GGA-PBEsol gives tetragonal YLuCu4O8 (I-4, No. 82) an energy of formation of -1.76 eV/atom.
TM predicts that orthorhombic Ca6PdAu5 (Cmmm, No. 65) (remark: doubtful: it includes the strain energy of another functional's geometry) has an energy of formation of -0.60 eV/atom.
GGA-PBEsol gives trigonal CoPdNi2 (P3m1, No. 156) an energy of formation of 0.09 eV/atom.
HSE predicts that MnFe2CoNi6 (P21/m) (remark: doubtful: it includes the strain energy of another functional's geometry) has an energy of formation of -0.22 eV/atom.
mBEEF predicts that orthorhombic GaAl2P3 (C222_1, No. 20) (remark: doubtful: it includes the strain energy of another functional's geometry) has an energy of formation of -0.67 eV/atom.
r²SCAN gives tetragonal HfGeS (P4/nmm, No. 129) (remark: doubtful: it includes the strain energy of another functional's geometry) an energy of formation of -1.19 eV/atom.
r²SCAN predicts that tetragonal Ag4Sn (I4/m, No. 87) has an energy of formation of 0.02 eV/atom.
GGA-PBEsol predicts that tetragonal NbRh2Al (P4/mmm, No. 123) has an energy of formation of -0.78 eV/atom.
MACE-MPA-0 (machine-learned potential) gives triclinic As9Se2S4 (P-1, No. 2) (remark: doubtful: it includes the strain energy of another functional's geometry) an energy of formation of -0.01 eV/atom.
HSE gives orthorhombic AgInTe2 (Pna2_1, No. 33) an energy of formation of -0.41 eV/atom. As measured, AgInTe2 (I-42d) has a formation enthalpy of -115.1 kJ/mol (powder, 298 K, solid-state EMF at 420-489 K).
PET-OMat-S (machine-learned potential) gives orthorhombic ordered Sn0.5Si0.5N (Ima2, No. 46) an energy of formation of -0.50 eV/atom.
MACE-MPA-0 (machine-learned potential) gives monoclinic ordered Ba2CaSn0.5Ge0.5Te4 (C2/m, No. 12) an energy of formation of -1.32 eV/atom.
LDA gives tetragonal Sc5Sb4S (I4/mmm, No. 139) (remark: doubtful: it includes the strain energy of another functional's geometry) an energy of formation of -1.17 eV/atom.
LDA gives a free-standing 2D crystal of monoclinic Bi2In2Sb2Te9 (C2/m, No. 12) (1 layer) (remark: doubtful: it includes the strain energy of another functional's geometry) an energy of formation of -0.14 eV/atom.
LDA gives monoclinic PdTe5 (P2/m, No. 10) (remark: doubtful: it includes the strain energy of another functional's geometry) an energy of formation of -0.15 eV/atom.
MACE-MPA-0 (machine-learned potential) gives monoclinic CrPtNi3 (C2/m, No. 12) an energy of formation of -0.07 eV/atom.
BEEF-vdW predicts that cubic In4Cu4Bi3Sb (P-43m, No. 215) (remark: doubtful: it includes the strain energy of another functional's geometry) has an energy of formation of 0.11 eV/atom.
BEEF-vdW gives orthorhombic ordered Cd0.25Zn0.25Hg0.5S0.25Te0.75 (Amm2, No. 38) an energy of formation of -0.27 eV/atom.
vdW-DF3-opt1 gives tetragonal Pt4ZnAl3 (I4/mmm, No. 139) (remark: doubtful: it includes the strain energy of another functional's geometry) an energy of formation of -0.85 eV/atom.
HSE gives tetragonal Ta3Ag2 (I4/mmm, No. 139) (remark: doubtful: it includes the strain energy of another functional's geometry) an energy of formation of 0.15 eV/atom.
r2SCAN+D3(BJ)-ATM predicts that NaReF6 (Fm-3m) (remark: doubtful: it includes the strain energy of another functional's geometry) has an energy of formation of -2.56 eV/atom.
r2SCAN-L gives rhombohedral Li2CaAg2As2 (R-3m, No. 166) (remark: doubtful: it includes the strain energy of another functional's geometry) an energy of formation of -0.65 eV/atom.
SevenNet-0 (machine-learned potential) gives orthorhombic BeSiP2 (Pmn2_1, No. 31) an energy of formation of -0.33 eV/atom.
HSE gives tetragonal K2TlVSe4 (I-42m, No. 121) an energy of formation of -0.98 eV/atom.
HSE06+D3(BJ) gives VCl3 (C2/m) (remark: doubtful: it includes the strain energy of another functional's geometry) an energy of formation of -1.69 eV/atom. Measurements on VCl3 (R-3) find a formation enthalpy of -580.8 kJ/mol (298 K, standard value quoted from the CRC Handbook).
mBEEF gives monoclinic Ru2IrRhCo (C2/c, No. 15) (remark: doubtful: it includes the strain energy of another functional's geometry) an energy of formation of 0.05 eV/atom.
SCAN+rVV10 predicts that monoclinic Mg2Pd4Sn3 (C2/m, No. 12) (remark: doubtful: it includes the strain energy of another functional's geometry) has an energy of formation of -0.64 eV/atom.
MACE-MPA-0 (machine-learned potential) gives orthorhombic Au2Cu3 (Immm, No. 71) an energy of formation of -0.01 eV/atom.
r2SCAN+rVV10 predicts that tetragonal Ni12ZnSb3 (P4/mmm, No. 123) has an energy of formation of -0.12 eV/atom.
GGA-PBEsol gives monoclinic Ni3PdTi4 (Cm, No. 8) an energy of formation of -0.42 eV/atom.
HSE gives Ni6Au2Sn7Pb5 (Pm) (remark: doubtful: it includes the strain energy of another functional's geometry) an energy of formation of -0.09 eV/atom.
SOGGA gives hexagonal Ta2AgAl3 (P6_3/mmc, No. 194) (remark: doubtful: it includes the strain energy of another functional's geometry) an energy of formation of -0.24 eV/atom.